First-principles data

[PBEsol] beta-NaS, +2% biaxial strain in the (0001) plane: volume = 22.4 Å³ per atom; vs expt.: unstrained NaS (R-3m): volume 26.23 Å³/atom (diffraction)
[PBEsol] PbSi₅ (#156), +1.2% uniaxial strain along [0001]: volume = 22.8 Å³ per atom
[PBE] ordered W₀.₁₂₅Mo₀.₈₇₅N (#8), +1.5% biaxial strain in the (010) plane: volume = 10.4 Å³ per atom
[PBEsol] YInN₂ (#123): volume = 13.7 Å³ per atom
[PBEsol] CsRbAgAsCl₆ (#216): volume = 26.9 Å³ per atom
[MACE-MPA-0 (machine-learned potential)] CoZnO₂ (#156), P3m1 order with 50% unlike pairs: volume = 12.4 Å³ per atom
[SevenNet-l3i5 (machine-learned potential)] Fe5Co3Ni2 (Cmmm), +2% biaxial strain in the (001) plane: volume = 11.3 Å³ per atom
[PBE] InP, -1.5% uniaxial strain along [110]: volume = 26.6 Å³ per atom; vs expt.: unstrained InP (F-43m): volume 25.27 Å³/atom (diffraction)
[revPBE] ZrWC₂ (#187), -2% biaxial strain in the (0001) plane: volume = 11.5 Å³ per atom
[SevenNet-l3i5 (machine-learned potential)] Te2SiO6 (P21/c): volume = 14.5 Å³ per atom
[PET-OMat-S (machine-learned potential)] Ge₂BiIn₃S₈ (#21): volume = 22.8 Å³ per atom
[MACE-MPA-0 (machine-learned potential)] Hf₃Zr₂CN₄ (#71), +1.2% biaxial strain in the (001) plane: volume = 12.2 Å³ per atom
[PBE] BiSb₃Si₄O₁₄ (#166): volume = 10.9 Å³ per atom
[PET-OMAD-S (machine-learned potential)] TiV4Mo (F-43m): volume = 14.0 Å³ per atom
[PBEsol] W (Fm-3m): volume = 16.0 Å³ per atom; vs expt.: W (Im-3m): volume 15.85 Å³/atom (298 K, diffraction)
[PBE] NiAl2 (Immm), -0.8% biaxial strain in the (001) plane: volume = 13.4 Å³ per atom